Simulation summary

Formula  Symmetry  System  Functional  Remark  Highest-frequency Γ mode without LO–TO splitting [cm⁻¹]  observed
HgS  P63mc  +2.25% biaxial strain in the (0001) plane, other dimensions held  Stillinger-Weber (force field)  without LO-TO splitting  334  unstrained HgS (P3121): highest zone-centre phonon = 342 cm⁻¹ (Raman and infrared spectroscopy)
KNaGa2Te4  I422  +2% uniaxial strain along [110], other dimensions held  MACE-MPA-0 (machine-learned potential)  without LO-TO splitting  206  -